First-principles data

According to hybrid DFT (HSE06), a free-standing 2D crystal of PbTe has a computed direct gap E_g,dir of 1.530 eV.

According to DFT-PBEsol, Zn2HfSnO6 (R3, #146) (-0.5% uniaxial strain parallel to [11-20]) has a mean lateral strain ε_lat of 0.177 %.

At the DFT (r2SCAN) level, KTiHf2O6 (Amm2, #38) shows a net magnetic moment μ of 0.1 Bohr magnetons per atom.

According to MACE-MPA-0 (machine-learned potential), Cs6OCl4 (R-3c, #167) (biaxially strained by -2% in the (0001) plane) has a mean atomic volume of 40 A^3/atom. When unstrained Cs6OCl4 (R-3c) is measured, the volume is 38.18 Å³/atom (diffraction).

At the TPSS level, SnSi3Ge4 (P-4m2) (remark: doubtful: it includes the strain energy of another functional's geometry) shows a ΔE vs. I212121 order of 7.171 meV atom⁻¹.

At the DFT-PBEsol level, Fe5CoNi2B8 (Pm) (-2% uniaxial strain along [100]) shows a longest Co bond length in the first coordination shell of 2.115 Å and a mean lateral strain ε_lat of 0.767 %.

According to DFT-PBEsol, WMo2N3 (P-3m1, #164) (-3% uniaxial strain parallel to [1-100]) has a mean lateral strain ε_lat of 0.754 %.

According to DFT-PBE, HfZrGe2O8 (I-4) (-1% uniaxial strain along [110]) has a mean atomic volume of 11 A^3/atom.

According to PET-MAD-S 1.6+D3(BJ) (machine-learned potential), In3GaSe4 (P3m1, #156) (biaxially strained by +1% in the (0001) plane) has a mean atomic volume of 29 A^3/atom.

According to DFT-PBEsol, CdZn4S5 (I-4m2, #119) has a softest optical mode frequency at q = 0 (negative if unstable) of 55.22 1/cm.

At the DFT-PBE level, Li2TiTeO6 (Pmm2, #25) shows a mean atomic volume of 12 A^3/atom.

According to SCAN, MgO (Fm-3m) (+1.2% biaxial strain in the (001) plane) has a computed direct gap E_g,dir of 5.503 eV. Experimentally, unstrained MgO (Fm-3m) has a band gap of 7.8 eV.

At the GW (G₀W₀@PBE) level, HfSnO4 (Cmmm, #65) (+2% uniaxial strain parallel to [010]) shows a computed electronic band gap of 3.9 eV.

At the PET-OMAD-S (machine-learned potential) level, CaPb2Bi2 (P-3m1, #164) shows a bulk modulus K of 34 GPa.

At the PET-OMat-S (machine-learned potential) level, ScB4P5 (R3m) shows a softest optical mode frequency at q = 0 (negative if unstable) of -72.36 1/cm.

According to DFT (LDA), Pt2CuTi (P4/mmm, #123) (at p = 16 GPa) has an average DOS within approximately ±0.2 eV of the Fermi level of 0.967 states/eV per atom and a Fermi-surface average of v_F of 2.500 10⁵ m/s.

According to PET-OMAD-S (machine-learned potential), CsPbI2Br (Pmmm, #47) (Pmmm initial structure) has a formation energy from the elements of -1.2 eV/atom.

According to PET-MAD-S 1.6 (machine-learned potential), Ga5InN6 (P4/mmm, #123) has a polycrystalline shear modulus in the Voigt-Reuss-Hill approximation of 132.5 GPa, an isotropic Young's modulus in the Voigt–Reuss–Hill (VRH) scheme of 334.2 GPa, a single-crystal elastic constant C11 of 451.6 GPa, a single-crystal elastic constant C12 of 68.41 GPa, a single-crystal elastic constant C13 of 180.0 GPa and a single-crystal elastic constant C33 of 339.4 GPa.

At the vdW-DF-cx level, HfWO5 (I4mm) shows a CBM effective mass of 0.43 m_e.

At the DFT-PBE level, Mg2Hg2S3Se (R3m, #160) shows a hole eff. mass (directional harmonic avg.) of 0.264 m_e.

At the PBE+U level, Sr3IrCr2O9 (C2/c, #15) shows a net magnetic moment μ of 0.0 Bohr magnetons per atom.

At the DFT-PBEsol level, CoAl3 (Pm-3m, #221) shows an average DOS within approximately ±0.2 eV of the Fermi level of 0.373 states/eV per atom and a Fermi-surface average of v_F of 5.515 10⁵ m/s.

According to DFT-PBEsol, CdS (P63/mmc) (+2% uniaxial strain along [11-20]) has an a of 3.805 Å, a length of lattice vector c of 6.350 Å, a crystallographic density D_x of 5.940 g/cm³, an average nearest-neighbor distance of 2.697 Å, a shortest S–X distance (X in the first shell) of 2.697 Å and a longest S bond length in the first coordination shell of 2.737 Å. As measured, unstrained CdS (P63mc) has a density of 4.82 g/cm³ (300 K).

At the DFT-PBEsol level, MgAg6Cl8 (Fm-3m, #225) (+1.6% biaxial strain parallel to (110), zero out-of-plane strain) shows an energy relative to the unstrained structure of 2.980 meV atom⁻¹ and an avg. in-plane stress (+ = tension) of 1.439 GPa.

At the LDA+SOC level, TiSnS4 (P3m1) shows a hole eff. mass (directional harmonic avg.) of 0.196 m_e.

According to HSE06@PBE, GeSiO4 (P-3m1, #164) has a computed electronic band gap of 5.9 eV.

At the DFT-PBEsol level, Cd2SSe (P3m1) (+1.5% biaxial strain in the (11-20) plane) (remark: without LO-TO splitting) shows a highest phonon wavenumber at q = 0 (without LO–TO splitting) of 257 1/cm.

According to MACE-MPA-0 (machine-learned potential), GaScAl2O6 (I-42m) (remark: without LO-TO splitting) has a highest phonon wavenumber at q = 0 (without LO–TO splitting) of 1007 1/cm.

According to DFT-PBE, TaAl5 (R-3c, #167) (+1.5% uniaxial strain parallel to [0001]) has a mean atomic volume of 16 A^3/atom.

According to PBE+D3(BJ), TaMo3S6Se2 (Imm2, #44) (+2% uniaxial strain parallel to [100]) has an a of 3.290 Å, a lattice parameter b of 24.20 Å, a length of lattice vector c of 5.556 Å, a crystallographic density D_x of 6.151 g/cm³, an average nearest-neighbor distance of 2.428 Å and a shortest S–X distance (X in the first shell) of 2.392 Å.

At the DFT (r2SCAN) level, α-Ge3N4 (biaxially strained by +2% in the (0001) plane) shows an a of 8.386 Å, a length of lattice vector c of 5.876 Å, a crystallographic density D_x of 5.085 g/cm³, an average nearest-neighbor distance of 1.846 Å, a shortest Ge–X distance (X in the first shell) of 1.837 Å and a longest Ge bond length in the first coordination shell of 1.866 Å. In experiments on unstrained Ge3N4 (α, P31c), a = 8.196, c = 5.93 Å and the density is 5.25 g/cm³.

According to Stillinger-Weber (force field), Cd2STe (P-4m2, #115) has a mean atomic volume of 29 A^3/atom.